- Ca2NiO2Cl2 (space group I4/mmm, tetragonal): r2SCAN linear response, mean field mean-field Néel temperature by linear response 482 K
- BaYAgTe3 (space group Cmcm): HSEsol volume 31.3 Å³ per atom [measured: volume = 31.42 Å³/atom (diffraction)]
- Ra4CuO5 (space group Immm, orthorhombic): r2SCAN+rVV10 density 8.64 g/cm³, energy above competing phases 3 meV/atom, cohesive energy 4.80 eV/atom
- Ta2VC2 (space group R-3m, rhombohedral): PBE net magnetic moment 0.00 μB per atom
- TiVCl6 (space group R3, rhombohedral): r2SCAN+U largest atomic moment 2.28 μB, magnetisation 0.19 T, lead of parallel spins over the best other order 3 meV per magnetic atom
- Li2CoO2 (space group I-4m2): r2SCAN+rVV10 density 3.64 g/cm³, energy above competing phases 255 meV/atom, cohesive energy 4.29 eV/atom
- Sr2CaBr6 (space group P21/c, monoclinic): r2SCAN electronic permittivity by r2SCAN 3.20
- Te4O11F2 (space group C2221, orthorhombic): r2SCAN volume 11.2 Å³ per atom
- RbNaCrO4 (space group P-3): r2SCAN density 2.94 g/cm³, energy above competing phases 28 meV/atom, cohesive energy 4.46 eV/atom
- CePt2Si (space group Cmcm, orthorhombic): r2SCAN density 11.89 g/cm³, energy above competing phases -28 meV/atom, cohesive energy 6.20 eV/atom, states at Fermi level 0.73 per eV per atom
- mercury monoxide (HgO) (space group I41md, tetragonal): r2SCAN+rVV10 volume 14.0 Å³ per atom [measured: HgO (Imm2): volume = 16.13 Å³/atom (diffraction)]
- ZrCoSi (space group Pnma, orthorhombic): r2SCAN (remark: the magnetic order is undecided) largest atomic moment 0.84 μB, magnetisation 0.21 T, size of the spin polarisation at Fermi level 15 %, lead of parallel spins over the best other order 1 meV per magnetic atom